Simulation summary

compound & space group & case & method & remark & calculated VBM–CBM gap [eV] & experiment \\
\hline
(1 0 0) Ga1 Ir1 Sc1 surface & Pnma, no. 62 & slab thickness = 6.3 Å & HISS & - & 0.00 & - \\
TaPdTe5 & Cmcm & - & rev-vdW-DF2 & - & 0.00 & band gap 0 eV (layered orthorhombic, metallic, no gap) \\
Bi4 Li4 S3 Se1 & Cm, no. 8 & - & DFT-r2SCAN & - & 0.00 & - \\
(1 1 0) Ga1 Ni1 Sc2 surface & P4/mmm, no. 123 & slab thickness = 4.5 Å & DFT (LDA) & - & 0.00 & - \\
Ir1 K1 S2 & R3m, no. 160 & - & HISS+SOC & - & 2.92 & - \\
Ag2 Cr2 S6 Sb1 & C2/m, no. 12 & - & HISS & - & 0.69 & - \\
RhPt4 & R-3m & (0001) surface, 11.2 Å film & DFT-HSE06 & - & 0.00 & - \\
ZrRu2Ge2 & I4/mmm & - & DFT-PBEsol & - & 0.00 & - \\
(1 1 0) Ru1 Ta1 Ti1 W1 surface & P4mm, no. 99 & slab thickness = 17.7 Å & DFT-r2SCAN & - & 0.00 & - \\
Cd1 Ge2 N4 Zn1 & Pc, no. 7 & - & evGW0@PBEsol & - & 2.58 & - \\
Ca1 La1 S2 & - & film, in (110) orientation,, ~12 Å slab cut parallel to {100} of the cubic parent structure, with Sr occupying the outermost Ca sites & HSEsol & - & 0.00 & - \\
Cd1 Ge1 K2 Se4 & I$\bar{4}$2m, no. 121 & - & DFT-HSE06 & - & 2.85 & - \\
La2 Pd1 Rh1 & Pm, no. 6 & - & DFT (LDA) & - & 0.00 & - \\
ScPtGe & Pnma & (001) surface, 14.8 Å film & WC & - & 0.00 & - \\
(0 1 0) Li2 Ni1 O3 surface & C2/m, no. 12 & slab thickness = 12.6 Å & DFT-HSE06 & doubtful: differences from other cells or methods may come from unequal k-meshes, smearings or other settings & 1.31 & - \\
Pt2NiSi4 & R-3m & - & PBEsol+DMFT & - & 0.00 & - \\
Gd2 Ge1 Ni8 Si1 & Immm, no. 71 & - & HISS & - & 0.00 & - \\
Rh2 Ti1 & - & film, in (010) orientation,, t ≈ 8 Å, outermost Rh atoms replaced with Ir & DFT-HSE06 & - & 0.00 & - \\
ordered ZrSe$_{0.5}$Te$_{1.5}$ & P$\bar{3}$m1, no. 164 & 2D sheet, N = 2 layers & rVV10 & - & 0.00 & - \\
Cu2 Pd1 Sc2 & - & film, in (110) orientation,, thickness ≈ 12 Å, indices referred to the ordered cell, Ni substituted for the outermost Cu & HSE12 & - & 0.00 & - \\
(1 0 0) Al1 Y2 Zn2 surface & P4/mbm, no. 127 & slab thickness = 10.4 Å & DFT-r2SCAN & - & 0.00 & - \\
(0 1 0) Cu1 Nb1 O3 surface & P$\bar{1}$, no. 2 & slab thickness = 4.5 Å & HISS & - & 2.92 & bulk Cu1 Nb1 O3 (C2/m): band gap 1.89 eV (powder, diffuse reflectance) \\
La4GeSb & P21/m & (100) surface, 12.2 Å film & DFT-PBEsol & - & 0.00 & - \\
Y2Mo2Ge2C & - & (100) film, about 9 Å thick (on the ordered crystal's own axes) & DFT-HSE06 & - & 0.00 & - \\
ordered GaSe$_{0.25}$S$_{0.75}$ & C2/m, no. 12 & 2D sheet, 1-layer slab & HSE06+D3 & - & 3.27 & - \\
(11$\bar{2}$0) As1 N1 Ti2 surface & R3m, no. 160 & slab thickness = 9.4 Å & SCAN+rVV10 & - & 0.00 & - \\
(1 0 0) Ga2 Ge1 Mg1 N4 surface & I$\bar{4}$2m, no. 121 & slab thickness = 9.2 Å & HSE12 & - & 1.23 & - \\
Ag5 Mg5 Sr2 & Pmmm, no. 47 & - & BEEF-vdW & - & 0.00 & - \\
Rh3 Sn4 & - & film, in (100) orientation,, t ≈ 12 Å, outermost Rh atoms replaced with Ni & HISS & - & 0.00 & - \\
S1 Sc1 Se1 & P$\bar{1}$, no. 2 & - & HSE12 & - & 2.36 & - \\
(1 1 0) Co3 Cu1 surface & P4/mmm, no. 123 & slab thickness = 7.0 Å & DFT-HSE06 & - & 0.00 & - \\
Ca1 Pd4 Zn2 & I4/mmm, no. 139 & - & optB88-vdW & - & 0.00 & - \\